PET-OMAD-S (machine-learned potential) run on KMgBiI6 [P312] finished: lowest q = 0 optical phonon frequency ν_opt (minus sign if imaginary) = 13.51 cm^-1
HSE06 run on Al₆InP₂As₅ [Imm2, #44] finished: calculated Eg (direct) = 2.007 eV
PBEsol run on Ir₇Ti [Fm3̄m, #225] finished: E_f = -0.4 eV per atom
HSE06 run on WBa₂O₅ [Pnma, #62], under biaxial strain of +1.5% in the (001) plane, other dimensions fixed finished: calculated Eg (direct) = 4.362 eV, energy difference ΔE with respect to the unstrained lattice = 3.020 meV per atom, average in-plane stress (tensile positive) = 2.432 GPa; vs lab value: unstrained WBa2O5 (Pnma): band gap 3.9 eV (powder, UV-vis diffuse reflectance)
PBEsol+SOC run on ZnMnLa₂As₂S₂ [P4̄m2, #115] finished: magnetic moment per atom = 0.0 Bohr magnetons per atom
SCAN run on Sn2SeTe [Pmn21] finished: calculated Eg (direct) = 0.900 eV
SevenNet-0 (machine-learned potential) run on KNaTa2O6 [Amm2], +1.5% biaxial strain in the (100) plane finished: volume = 13 Å3/atom
r2SCAN run on Ag₈Ta [I4/mmm, #139], 6 GPa finished: volume = 17 Å3/atom
SCAN run on WGe₂ [I4/mmm, #139] (remark: doubtful: it includes the strain energy of another functional's geometry) finished: E_f = 0.1 eV per atom
PBEsol run on PdHf₅ [Cmmm, #65] finished: DOS near EF (about ±0.2 eV) = 1.173 states/eV per atom
PBEsol run on AlBN2 [P3m1] finished: cell length a = 2.851 Å, cell length c = 4.665 Å, ρ = 3.327 g/cm³, average distance from each atom to its closest neighbor = 1.641 Å, shortest bond length from B to its first coordination sphere = 1.518 Å, maximum first-shell B–neighbour separation r_max = 1.518 Å
v2-sregTM run on V₂Nb₅ [I4/mmm, #139] (remark: doubtful: the average over energy may be far from the value at the Fermi level itself, and can even change the other way) finished: DOS near EF (about ±0.2 eV) = 1.538 states/eV per atom
LDA run on SnNiAu₂ [P4/mmm, #123] finished: E_f = 0.1 eV per atom
r2SCAN run on stannite ZnCu₂SiTe₄, +2.4% equibiaxial strain in (001) finished: calculated band gap = 0.4 eV; vs lab value: unstrained ZnCu2SiTe4 (stannite, I-42m): band gap 1.47 eV (300 K, direct)
PBEsol run on Mg₆O₅Se [C2/m, #12] (remark: doubtful) finished: hole effective mass (harmonic mean over directions) = 0.696 m₀
PBEsol run on ReCu₄Te₃Se [Cm, #8] finished: ρ = 7.802 g/cm³, average distance from each atom to its closest neighbor = 2.434 Å, cell length a = 7.867 Å, cell parameter along the b axis = 7.985 Å, cell length c = 7.213 Å, β (conventional cell) = 122.0 deg
MACE-MPA-0 (machine-learned potential) run on GaMn₄V₃ [R3̄m, #166] finished: modulus of rigidity (Hill average) = 112.6 GPa, VRH Young's modulus = 289.1 GPa, elastic stiffness c11 = 368.7 GPa, elastic stiffness c12 = 145.6 GPa, elastic stiffness c13 = 156.2 GPa, elastic stiffness c33 = 350.8 GPa
r2SCAN run on Al₅Ni₃IrRu [P4mm, #99], +3% equibiaxial strain in (001) finished: relative change in the (001) interplanar spacing = -3.026 %
LAK run on Fe2CrCSn [P4/mmm] (remark: doubtful: it includes the strain energy of another functional's geometry) finished: E_f = 0.3 eV per atom
PBEsol run on Ta3AgAu2Zn6 [Cmmm] finished: lowest q = 0 optical phonon frequency ν_opt (minus sign if imaginary) = 39.26 cm^-1
PBEsol run on Ti2Ir2Co2CdGa [P-4m2] finished: K0 = 215 GPa
PET-OMAD-S (machine-learned potential) run on NiSbSn [R-3m], -0.5% biaxial strain in the (0001) plane finished: energy difference ΔE with respect to the unstrained lattice = 0.203 meV per atom, average in-plane stress (tensile positive) = -0.323 GPa
r2SCAN+rVV10 run on CrNa₃Br₆ [P3̄1c, #163], fixed Na₃CrCl₆ cell finished: magnetic moment per atom = 0.3 Bohr magnetons per atom
PBEsol run on AlB2N2Sb [Imm2] finished: E_f = -0.4 eV per atom
r2SCAN run on Ba2BiTaO6 [C2/m], -3% biaxial strain in the (010) plane (remark: doubtful: two programs disagree under PBEsol) finished: energy difference ΔE with respect to the unstrained lattice = 24.76 meV per atom
PBEsol+D3(BJ) run on alpha-cristobalite GeO₂ [P4₁2₁2, #92], uniaxial [110] strain of -2.4% finished: CBM effective mass = 0.41 m₀
PBEsol run on eta-Sn₄Au [Ccce, #68], sheared by +4.5% between the [100] and [010] axes (remark: doubtful) finished: energy difference ΔE with respect to the unstrained lattice = 0.173 meV per atom
r2SCAN run on PbSnMo₆ [Pm3̄, #200], +1.5% equibiaxial strain in (001) finished: DOS near EF (about ±0.2 eV) = 0.567 states/eV per atom, energy difference ΔE with respect to the unstrained lattice = 9.412 meV per atom, average in-plane stress (tensile positive) = 6.034 GPa
EAM (force field) run on Mo₃W₄ [R3̄m, #166] finished: volume = 16 Å3/atom
HSE06 run on MgCdS2 [P3m1] finished: calculated band gap = 3.0 eV
r2SCAN run on HfCsCl₃ [P6₃/mmc, #194] finished: volume = 28 Å3/atom
HSE06 run on Rh₂SrS₆ [P3̄1m, #162] finished: volume = 20 Å3/atom